[PET-OMAD-S (machine-learned potential)] Ca2 Cl2 O2 Zn1 (I4/mmm, No. 139), P = 5 GPa (remark: without LO-TO splitting): highest zone-center phonon frequency = 646 cm-1
[PET-OMAD-S (machine-learned potential)] ordered Si0.5Ge0.5 (P3m1, No. 156), (0001) in-plane biaxial strain of +3.6%, no out-of-plane cell relaxation (remark: without LO-TO splitting): highest zone-center phonon frequency = 430 cm-1; vs experimental value: Si0.5Ge0.5 (diamond-type random alloy, Fd-3m): highest zone-centre phonon = 490 cm⁻¹ (film, 300 K, Raman scattering)